Computed values

| formula | symmetry | case | theory | remark | atomic volume [A^3/atom] | experimental value |
|---|---|---|---|---|---|---|
| Ge₇Si | P3m1 | -2.25% strain applied along the [112̄0] axis | GFN1-xTB (tight binding) | - | 23.8 | - |
| KYMn₂O₆ | P6̄m2 | - | PBE | - | 12.0 | - |
| Cd₂STe | P3m1 | - | Stillinger-Weber (force field) | - | 29.1 | - |
| Ta₃VSe₁₀ | Cm | +2% isotropic strain within the (001) plane | MACE-MPA-0 (machine-learned potential) | doubtful: it relaxed to a cell whose proportions differ from the given one's by over 8% | 31.0 | - |
| MgCuO₂ | P6̄m2 | - | PBEsol+U | - | 10.9 | - |
| AuBiH₄ | Cmmm | at p = 3 GPa | rev-vdW-DF2 | - | 12.3 | - |
| W₂MoSi₆ | C2/m | - | PBE | - | 13.7 | - |
| Ta₃W₄Ag | Pm | at p = 15 GPa | EAM (force field) | - | 16.0 | - |
| AuNiSe₂ | Amm2 | at p = 1.5 GPa | SevenNet-0 (machine-learned potential) | - | 21.6 | - |
| Hf₂ZrNbN₄ | P3m1 | at p = 5 GPa | PET-OMat-S (machine-learned potential) | - | 11.8 | - |
| SrCr₂Mn₂O₈ | C2/m | - | PBE+U | - | 10.9 | - |
| elemental tin (Sn) | P6₃/mmc | - | GFN1-xTB (tight binding) | - | 34.5 | Sn (I41/amd): volume 27.06 Å³/atom (298 K, diffraction) |
| Pb2ZrTiO6 | I4mm | +0.5% uniaxial strain along [001] | PET-MAD-S 1.6 (machine-learned potential) | - | 13.6 | - |
| bcc elemental tantalum | - | - | PBE | - | 18.3 | volume 18.01 Å³/atom (diffraction) |
| Y₂CdP₂Br₂ | R3m | - | r2SCAN | - | 29.4 | - |
| Al₃PAsSb | P3m1 | - | r2SCAN | - | 24.1 | - |